Calculated properties

AsSe (P2₁/c, no. 14)
functional: HSE06+D3(BJ)
calculated minimum direct band gap: 2.165 eV

Sn₂PtSe₆ (C2/m, no. 12), (001) in-plane biaxial strain of +1%
functional: HSE06
calculated minimum direct band gap: 1.618 eV

NaAgTa2N4 (P1), at 4 GPa
functional: HSE06
calculated minimum direct band gap: 2.871 eV

B₄P₃As (I-42m, no. 121)
functional: QSGW
calculated minimum direct band gap: 2.182 eV

KHBr₂ (R-3m, no. 166)
functional: HSE06
calculated minimum direct band gap: 5.601 eV
isotropic shear modulus μ (Hill approximation): 1.77 GPa
polycrystalline Young's modulus (Hill): 5.00 GPa
C11: 10.74 GPa
C12: 6.94 GPa
C13: 8.37 GPa

C5H7N3O3 (P21/c)
functional: DD-RSH-CAM
calculated minimum direct band gap: 5.232 eV

CO₂ (Pnma, no. 62)
functional: HSE06+D3
calculated minimum direct band gap: 8.440 eV
hole effective mass mh* harmonically averaged over directions: 3.984 m_e

Rb₃SbF₆ (R3, no. 146), (0001) in-plane biaxial strain of -1%
functional: HSE06
calculated minimum direct band gap: 5.660 eV
strain energy Es: 0.943 meV/atom
mean in-plane stress σ∥ (positive = tensile): -0.585 GPa

CuGaCl₃Br (P1, no. 1)
functional: HSE06
calculated minimum direct band gap: 3.755 eV

HfSn₄S₈Se₂ (P3m1, no. 156)
functional: HSE06
calculated minimum direct band gap: 2.074 eV

Ba₂PbWO₆ (C2/m, no. 12)
functional: DD-RSH-CAM
calculated minimum direct band gap: 3.383 eV

TiS₃ (P2₁/m, no. 11), sheared by +5.4% between the [100] and [010] axes
functional: LC-ωPBE
calculated minimum direct band gap: 5.662 eV
measured: unstrained TiS3 (P21/m): band gap 1.07 eV (optical absorption)

C₈H₁₆N₂O₈S₂ (P-1, no. 2), under 6 GPa
functional: DD-r²SCANH
calculated minimum direct band gap: 6.015 eV

MgGa₂HfO₆ (R3, no. 146)
functional: DD-r²SCANH
calculated minimum direct band gap: 6.559 eV

perovskite CdTiO₃ (Pnma, no. 62)
functional: M08-SO
calculated minimum direct band gap: 7.022 eV
median photon energy of the optical transitions: 10.91 eV
measured: band gap 2.8 eV (powder, diffuse reflectance)

ScInPbCl₆ (P312, no. 149), constrained to the ScInPbBr₆ lattice
functional: HSE06
calculated minimum direct band gap: 4.639 eV